Calculated properties

Formula & Symmetry & Case & Theory & Volume [Å3/atom] & experimental value \\
\hline
Bi$_2$SSeCl$_2$ & #8 & - & DFT-LDA & 26.9 & - \\
Lu$_2$InSn$_3$O$_6$ & #12 & - & HSE06 hybrid DFT & 16.4 & - \\
GaAlNP & Pmc21 & at 3 GPa & r2SCAN meta-GGA & 14.8 & - \\
arsenic selenide & #12 & +1.5% uniaxial strain along [100] & r²SCAN+D3(BJ) & 24.3 & unstrained As2Se3 (C2/m): volume = 23.13 Å³/atom (diffraction) \\
ordered MgSi$_{0.5}$Ge$_{0.5}$Sb$_2$ & #82 & - & HSE06 hybrid DFT & 30.7 & - \\
ordered Zr$_{0.25}$Ti$_{0.75}$S$_2$ & #166 & at 6 GPa & GFN1-xTB (tight binding) & 17.0 & - \\
lead diselenide & #205 & +2.4% biaxial strain in the (111) plane & r2SCAN meta-GGA & 31.8 & - \\
BaMgAu$_2$Zn & #22 & - & optPBE-vdW & 24.7 & - \\
Ga$_2$AlP$_2$As & #119 & - & r2SCAN meta-GGA & 21.1 & - \\
lithium niobite (LiNbO$_2$) & - & - & DFT-LDA & 9.1 & volume = 9.66 Å³/atom (diffraction) \\
β-cristobalite silicon dioxide & #122 & - & r2SCAN meta-GGA & 15.0 & SiO2 (P3221): volume = 13.03 Å³/atom (diffraction) \\
CaAg2Se2 & I4/mmm & - & MS0 & 22.1 & - \\
Al4P2AsSb & Amm2 & -1.5% biaxial strain in the (001) plane & GGA-PBEsol & 22.7 & - \\
Ru$_3$Mo$_3$Al$_2$ & #155 & - & mBEEF & 14.3 & - \\
SnSbTe$_3$ & #11 & - & r²SCAN+rVV10 & 32.4 & - \\
ordered In$_{0.4}$Al$_{0.6}$As$_{0.4}$Sb$_{0.6}$ & #160 & - & HSE06 hybrid DFT & 29.0 & - \\
Ti$_3$HfCN$_3$ & #99 & - & r²SCAN+SOC & 10.3 & - \\
CdHg5S2Se4 & P1 & -0.5% biaxial strain in the (001) plane & PET-MAD-S 1.6 (machine-learned potential) & 28.2 & - \\
Pd$_3$In & #221 & - & HSE06 hybrid DFT & 16.0 & - \\
ordered Mg$_{4.5}$Cd$_{0.5}$In & #164 & - & MACE-MPA-0 (machine-learned potential) & 22.5 & - \\
OsFeP$_4$ & #10 & - & PBEsol+U & 13.5 & - \\
ordered Sn$_{0.25}$Si$_{0.75}$ & #63 & - & PET-OMat-S (machine-learned potential) & 23.8 & - \\
Sr2SCl2 & P-3m1 & - & DFT-LDA & 26.2 & - \\
ordered In$_{0.75}$Al$_{0.25}$P & #160 & - & HISS & 23.9 & - \\